Calculated properties

When the $\mathrm{Bi_{Pb}}$ defect in MnPbMg$_2$O$_6$ (R3, no. 146) (1 out of 4) is calculated with PBEsol, the theoretical energy gap between occupied and unoccupied states is 0.289 eV.
We ran r2SCAN+SOC on the (001) face of RuGeSi (P4/nmm, no. 129) (film 10.7 angstroms in thickness) and found that its specific surface energy is 1.15 J/m^2.
When SrHfPd2 (P4/mmm) is calculated with r²SCAN, the lattice parameter a is 3.405 Å and the cell parameter along the c axis is 7.473 Å.
Experimentally, Fe2AlB2 (Cmmm) has an ordered moment of 1 μB (orthorhombic AlFe2B2 type, powder, for Fe, magnetometry). We ran optB88-vdW on Fe2AlB2 (Cmmm) and found that its N(E) within ~0.4 eV of E$_F$ is 0.487 states/eV per atom, its spin polarization near the Fermi level is -3.14 % and its max. atomic spin moment m$_s$ is 1.211 μ_B.
When the (110) surface of Fe5Co4 (I4/mmm) (11.9 Å film) is calculated with PBEsol, the magnetic moment is 2.24 μ_B/atom.
We ran PBEsol on the (100) face of gadolinium cuprate (I4/mmm, no. 139) (film 7.7 angstroms in thickness) and found that its average nearest-neighbor distance is 2.064 Å, its slab thickness d between the centres of the outermost atoms is 5.898 Å and its minimum interatomic distance is 1.857 Å.
When the $\mathrm{S_{Cl}}$ defect in CuH$_3$NCl (I2$_1$3, no. 199) (1 out of 8) is calculated with r²SCAN, the substitution energy E$_{sub}$ is 1.81 eV.
When HgZn$_2$S$_3$ (Cmc2$_1$, no. 36) is calculated with PET-OMat-S (machine-learned potential), the elastic-constant Debye temperature T$_D$ is 260.6 K.
When Co$_3$FeSr$_4$N$_8$ (Cm, no. 8) is calculated with PET-OMat-S (machine-learned potential), the bulk elastic modulus is 90 GPa.
When Y$_2$SrTe$_4$ (P2/m, no. 10) is calculated with r²SCAN, the lattice parameter a is 7.578 Å, the unit-cell edge length b is 4.464 Å and the cell parameter along the c axis is 8.067 Å.
When the $\mathrm{V_{B}}^{0}$ defect in AlB2-type niobium diboride (Nb-rich case, periodic cell with 24 atoms) is calculated with AM05 (remark: doubtful: it includes the strain energy of another functional's geometry), the formation energy E$_f$ is -0.48 eV.
We ran MS-PBEl on the (110) surface of HfTiFeIr (F-43m) (8.8 Å film) (remark: doubtful) and found that its vacuum work function is 4.16 eV.
When the (11-20) face of MoZrTi$_2$C$_4$ (R3m, no. 160) (film 7.8 angstroms in thickness) is calculated with HSE06, the N(E) within ~0.2 eV of E$_F$ is 0.244 states/eV per atom.
When Ta substituting for Ti in Ti2Al5 (I4/mmm) (1 in 10) is calculated with v2-sregTM, the N(E) within ~0.4 eV of E$_F$ is 0.674 states/eV per atom.
We ran r²SCAN on the $\mathrm{Sc_{Te}}^{0}$ defect (site 2 of 3) in Sc$_4$SiTe$_3$ (P2/c, no. 13) (pure-element reservoirs, 32-atom supercell) and found that its formation energy E$_f$ is 5.15 eV.
When Al$_4$Cs$_4$AsTe$_7$ (P1, no. 1) (mid pair) is calculated with HSE12s (remark: doubtful: it includes the strain energy of another functional's geometry), the pair binding energy (negative = bound) is 0.098 eV.
When the $\mathrm{Ge_{Ga}}$ defect (site 3 of 3) in AlGa$_3$P$_3$As (Pmm2, no. 25) (1 out of 12) is calculated with HSE06, the theoretical largest energy gap near the Fermi level is 1.562 eV and the theoretical energy gap between occupied and unoccupied states is 0.000 eV.
When MoZrTi$_2$Se$_6$S$_2$ (C2, no. 5) is calculated with rVV10, the magnetic moment is 0.15 μ_B/atom.
We ran PBEsol+DMFT on the $\mathrm{Li_{Fe}}$ defect in iron indium selenide (I-42m, no. 121) (1 out of 5) and found that its largest paramagnetic-state d-shell local moment at long times is 3.388 μ_B and its maximum instantaneous local moment of a d shell is 3.459 μ_B.
We ran HSE06 on the $\mathrm{Pb_{Ge}}$ defect in CdBeGeO$_4$ (I-4, no. 82) (1 out of 5) (remark: doubtful: it includes the strain energy of another functional's geometry) and found that its substitution energy E$_{sub}$ is 4.17 eV.
When ZnAuCa$_4$ (P4/mmm, no. 123) is calculated with r2SCAN+D3(BJ), the N(E) within ~0.4 eV of E$_F$ is 0.750 states/eV per atom.
When GaMgSrGe$_2$ (I-4m2, no. 119) is calculated with HSE12s, the N(E) within ~0.2 eV of E$_F$ is 0.281 states/eV per atom.
We ran r²SCAN on Al$_8$Ir$_2$Ge (C2/m, no. 12) and found that its lattice parameter a is 6.928 Å, its unit-cell edge length b is 14.25 Å, its cell parameter along the c axis is 4.702 Å, its volumetric mass density is 6.543 g cm⁻³, its average nearest-neighbor distance is 2.534 Å and its lattice parameter β (conventional cell) is 132.6 °.
When the $\mathrm{Ir_{Pt}}$ defect in Cd$_4$Pt$_2$Sr (P4$_2$/mnm, no. 136) (1 out of 8) is calculated with OFR2 (remark: doubtful: it includes the strain energy of another functional's geometry), the substitution energy E$_{sub}$ is 1.34 eV.
When the (110) face of CaRb$_2$Br$_4$ (C2/m, no. 12) (film 8.2 angstroms in thickness) is calculated with HSE06, the theoretical E$_{gap}$ is 5.25 eV.
When a neutral Al vacancy in CuAl2Se4 (P-42m) (28-atom cell, from the pure elements) is calculated with r²SCAN, the formation energy E$_f$ is 3.76 eV.
We ran r²SCAN on the (010) face of lithium peroxide (Pnma, no. 62) (film 9.8 angstroms in thickness) and found that its ionization potential is 5.47 eV.
When the $\mathrm{In_{Zn}}$ defect in Al$_2$Zn$_3$Se$_6$ (R3, no. 146) (with 8.33% indium) is calculated with r2SCAN+D4 (remark: doubtful: the moment doesn't fit the electron count, so bands are partly filled on this k-mesh), the net spin magnetization integrated over the cell is 0.750 μ_B and the max. atomic spin moment m$_s$ is 0.181 μ_B.
When the $\mathrm{Pt_{Te}}$ defect (6-fold site) in Te$_4$O$_9$ (R-3, no. 148) (1 out of 8) is calculated with rev-vdW-DF2, the net spin magnetization integrated over the cell is 1.999 μ_B and the max. atomic spin moment m$_s$ is 0.528 μ_B.
When Sc$_4$Y$_3$N$_7$ (I4mm, no. 107) is calculated with SevenNet-l3i5+D3(BJ) (machine-learned potential), the ΔH$_f$ is -1.94 eV/atom.
We ran AM05 on IrCrHf$_2$ (P4/mmm, no. 123) and found that its magnetic moment is 0.19 μ_B/atom.
When W2Te5Se (P1) is calculated with r2SCAN+rVV10, the V/N is 25.1 Å3/atom.